Computed values

At the MACE-MPA-0 (machine-learned potential) level, orthorhombic Br4 Ge1 Na2 (Cmmm) shows a polycrystalline shear modulus in the Voigt-Reuss-Hill approximation of 7.81 GPa, an isotropic Young's modulus in the Voigt–Reuss–Hill (VRH) scheme of 19.87 GPa, a VRH Poisson's ratio of 0.272, a polycrystalline longitudinal elastic wave velocity vl of 2.752 km/s, a polycrystalline transverse sound velocity of 1.539 km/s and a Debye temperature derived from elastic moduli of 161.5 K.

At the PET-OMAD-S (machine-learned potential) level, WC-type niobium(III) nitride (P6̄m2) (at 2.5 GPa) shows a polycrystalline shear modulus in the Voigt-Reuss-Hill approximation of 191.4 GPa, an isotropic Young's modulus in the Voigt–Reuss–Hill (VRH) scheme of 475.3 GPa, a c11 of 527.4 GPa, a c12 of 183.2 GPa, a c13 of 164.2 GPa and a c33 of 697.0 GPa. In the lab, NbN (hexagonal epsilon-NbN, P63/mmc) at ambient pressure shows a shear modulus of 200.5 GPa (ceramic, 300 K, ultrasonic interferometry). In the lab, NbN (hexagonal) at ambient pressure shows a Young's modulus of 480 GPa.

According to PET-OMat-S (machine-learned potential), hexagonal B1 Ga1 Mo2 (P6₃/mmc) has a polycrystalline shear modulus in the Voigt-Reuss-Hill approximation of 96.70 GPa, an isotropic Young's modulus in the Voigt–Reuss–Hill (VRH) scheme of 245.2 GPa, a c11 of 278.7 GPa, a c12 of 110.3 GPa, a c13 of 136.2 GPa and a c33 of 262.5 GPa.

At the PET-OMat-S+D3(BJ) (machine-learned potential) level, Sc2GaAlN4 (P4/mmm) shows a polycrystalline shear modulus in the Voigt-Reuss-Hill approximation of 155.1 GPa, an isotropic Young's modulus in the Voigt–Reuss–Hill (VRH) scheme of 373.2 GPa, a c11 of 453.8 GPa, a c12 of 70.25 GPa, a c13 of 118.7 GPa and a c33 of 363.6 GPa.